According to DFT (PBEsol), Pb3Ti2SnO9 (P4/mmm) (at 3 GPa) has a volume of 12 Å³/atom.
At the PET-OMat-S (machine-learned potential) level, LaNbO4 (P-4m2) shows a volume of 13 Å³/atom. In experiments on LaNbO4 (C2/c), the volume is 13.85 Å³/atom (diffraction).
At the SevenNet-0 (machine-learned potential) level, monoclinic SnGeSi10 (Cm, #8) shows a volume of 22 Å³/atom.
At the DFT (PBEsol) level, rhombohedral W4CoNi (R-3m, #166) shows a volume of 15 Å³/atom.
According to PBE+D3(BJ), trigonal AuSbPBr (P3m1, #156) (at 2 gigapascals) has a volume of 24 Å³/atom.
At the DFT (r2SCAN) level, hexagonal La2BiAlO6 (P-6m2, #187) shows a volume of 16 Å³/atom.
According to DFT (PBEsol), cubic EuNbO3 (Pm-3m, #221) has a volume of 13 Å³/atom. In experiments on EuNbO3 (Imma), the volume is 12.92 Å³/atom (90 K, diffraction).
At the GFN1-xTB (tight binding) level, 3R-WS2 (biaxially strained by -2.25% in the (0001) plane) shows a volume of 16 Å³/atom. Experiment gives unstrained WS2 (R3m) a volume of 17.74 Å³/atom (diffraction).
According to r2SCAN+rVV10, CoAgAl2 (P4/mmm) has a volume of 14 Å³/atom.
According to DFT (LDA), tetragonal SrCaZrTiO6 (I-4, #82) ([100] axis strained uniaxially by +2%) has a volume of 12 Å³/atom.
According to PET-OMat-S (machine-learned potential), zinc blende CdS ([111] axis strained uniaxially by -0.75%) has a volume of 26 Å³/atom. Measurements on unstrained CdS (F-43m) find a volume of 24.81 Å³/atom (diffraction).
At the DFT (PBEsol) level, monoclinic YSc2GaN4 (C2/m, #12) shows a volume of 12 Å³/atom.